Q: What does DFT-PBEsol give for rutile-type F2Mn?
A: The largest spin moment on one atom is 4.416 μB.
Experimentally, F2Mn (P42/mnm) has an ordered moment of 5.12 μB (for Mn, neutron powder diffraction).

Task: estimate the DFT-PBE result for a Co4Ru3(100) slab (C2/m) (8.2 Å film).
Answer: work function 4.7 eV